According to LAK, cubic La2FeAlO6 [Fm-3m] has a magnetic moment of 0.50 Bohr magnetons per atom.
At the PBE level, LaFe3Si2 [P6/mmm] (spins alternating (0001) planes) shows a volume of 15.0 Å³/atom.
According to LDA, In4Ga2Sb3As3 [Cm] has a volume of 28.6 Å³/atom.
At the PBEsol level, beta-NaFeO2-type MgSiN2 (uniaxially strained by +3% along [100], zero transverse strain) shows a mean NN distance of 1.840 Å, a shortest N–neighbor distance in the first coordination shell of 1.745 Å and a largest N–ligand distance in the first coordination shell of 1.787 Å.
According to PBE, tetragonal TaSi5Ge6 [P-4m2] has a N(E) within ~0.4 eV of EF of 0.318 states/eV per atom.
At the r2SCAN+D3(BJ) level, rhombohedral AsI3 [R-3] (P = 4 GPa) (remark: without LO-TO splitting) shows a highest phonon wavenumber at q = 0 (without LO–TO splitting) of 214 cm⁻¹. When AsI3 (R-3) at ambient pressure is measured, the highest zone-centre phonon is 216 cm⁻¹ (solid-state vibrational spectra).
According to PBE, CdZn3O4 [Pm] has a volume of 13.4 Å³/atom.
According to LDA, rhombohedral ordered Cs0.5Na0.5Cl [R-3m] (+1.5% isotropic strain within the (0001) plane) has an E(ε) − E(0) of 1.069 meV atom⁻¹ and an average in-plane normal stress (+ tensile, − compressive) of 0.390 GPa.
At the PBE level, cubic Co3RhAl4 [Im-3m] shows a ρ of 6.624 g/cm3, a mean NN distance of 2.508 Å, a unit-cell parameter a of 5.792 Å and a ⟨dNN⟩ (Co site, 8-fold coordination) of 2.508 Å.
According to HSE06, cubic BaSrFeBiO6 [F-43m] (P = 8 GPa) (remark: not the ground state) has a largest on-site spin moment of 3.101 μB.
At the HSE06@PBE level, KSrI3 [P4/mbm] shows a calculated band gap of 4.34 eV.
At the CHGNet 0.3.0 (machine-learned potential) level, Ca3Cd3Sb4 [P-42m] (at 6 GPa) (remark: doubtful: it relaxed to a cell whose proportions differ from the given one's by over 8%) shows a volume of 31.0 Å³/atom.
According to AM05, Ba3SrTa2O9 [P-3m1] (-1% biaxial strain in the (11-20) plane) has an electron band mass of 0.67 m_0.
At the PBE+D3(BJ) level, a 2D sheet of ordered MoVSe1.5Te2.5 shows a unit-cell parameter a of 3.307 Å, a unit-cell parameter b of 6.172 Å, a mean NN distance of 2.622 Å and a thickness t measured between outermost atomic centres of 10.37 Å.
According to PBEsol, tetragonal Cu2CN2 [I4/mmm] ((100) biaxial strain, ε∥ = -2.25%, ε⊥ = 0) (remark: without LO-TO splitting) has a highest phonon wavenumber at q = 0 (without LO–TO splitting) of 2023 cm⁻¹.
At the PBEsol level, AlGaN2 [P3m1] shows an electron band mass of 0.22 m_0.
At the PET-OMAD-S (machine-learned potential) level, spinel MgGa2O4 [Fd-3m] (-2% biaxial strain in the (001) plane) shows an E(ε) − E(0) of 5.427 meV atom⁻¹ and an average in-plane normal stress (+ tensile, − compressive) of -4.197 GPa.
At the PBEsol level, high-temperature LaIr2Si2 (+2% [001] uniaxial strain) shows a unit-cell parameter a of 4.148 Å, a c lattice constant of 10.12 Å, a ρ of 11.06 g/cm3, a mean NN distance of 2.585 Å, a shortest La–neighbor distance in the first coordination shell of 3.162 Å and a largest La–ligand distance in the first coordination shell of 3.317 Å. When unstrained LaIr2Si2 (P4/nmm) is measured, a = 4.187, c = 9.938 Å (powder XRD).
At the PBE+D3(BJ) level, hexagonal VSSe [P6_3mc] shows a volume of 17.5 Å³/atom.
According to PBEsol, Sr2TiRuO6 [P4/mmm] (+0.8% biaxial strain in the (001) plane) (remark: doubtful) has a spin polarisation of the electronic states near the Fermi level of 16.12 % and a largest on-site spin moment of 0.316 μB.
At the r2SCAN+D3(BJ) level, trigonal InGa2Al3N6 [P31m] shows a c33 of 380.8 GPa, a c44 of 94.61 GPa, an isotropic Poisson ratio (VRH) of 0.268, an estimated Vickers hardness (empirical correlation) of 16.34 GPa, an aggregate compressional wave velocity VP of 8.192 km s⁻¹ and a polycrystalline transverse sound velocity of 4.613 km s⁻¹.
According to PBE, monoclinic In7AlN7As [Pm] has a N(E) within ~0.4 eV of EF of 0.059 states/eV per atom.
At the LDA level, trigonal MoReS2Se2 [P3m1] shows a N(E) within ~0.2 eV of EF of 0.461 states/eV per atom.
At the HSE06@PBE level, K2PdCl4 [P4/mmm] (+0.75% biaxial strain in the (001) plane) shows a calculated min. direct gap of 3.097 eV. As measured, unstrained K2PdCl4 (P4/mmm) has an optical gap of 1.83 eV (single crystal, 8 K, optical absorption).
At the PBE+D3(BJ) level, 4H-SnSe2 shows a ρ of 5.994 g/cm3, a mean NN distance of 2.732 Å, a unit-cell parameter a of 3.839 Å, a c lattice constant of 12.01 Å and a ⟨dNN⟩ (Se site, 3-fold coordination) of 2.733 Å. In experiments on SnSe2 (trigonal, P-3m1), the density is 6.01 g/cm³.
According to PBEsol, tetragonal double perovskite Sr2GaSbO6 has a volume of 12.2 Å³/atom.
According to rev-vdW-DF2, rhombohedral GeSi6C7 [R3m] (P = 1.5 GPa) has a N(E) within ~0.4 eV of EF of 0.206 states/eV per atom.
At the GFN1-xTB (tight binding) level, WMo3S8 [P-6m2] (-2.4% biaxial strain in the (0001) plane) (remark: doubtful: it relaxed to a cell whose proportions differ from the given one's by over 8%) shows an E(ε) − E(0) of 13.14 meV atom⁻¹ and an average in-plane normal stress (+ tensile, − compressive) of -5.235 GPa.
According to PBE, GaAlBN3 [P3m1] (at 5 GPa) has a direction-averaged hole mass mh (harmonic mean) of 0.586 m_0.
At the GFN1-xTB (tight binding) level, hexagonal NbSSe [P-6m2] (-1.5% isotropic strain within the (0001) plane) shows a volume of 16.0 Å³/atom.
At the PET-OMat-S (machine-learned potential) level, Cs2ZrPCl [P-6m2] shows a ΔEf of -0.87 eV atom⁻¹.
According to PET-MAD-S 1.6 (machine-learned potential), tetragonal SnAlS2F [P4/mmm] has a volume of 17.1 Å³/atom.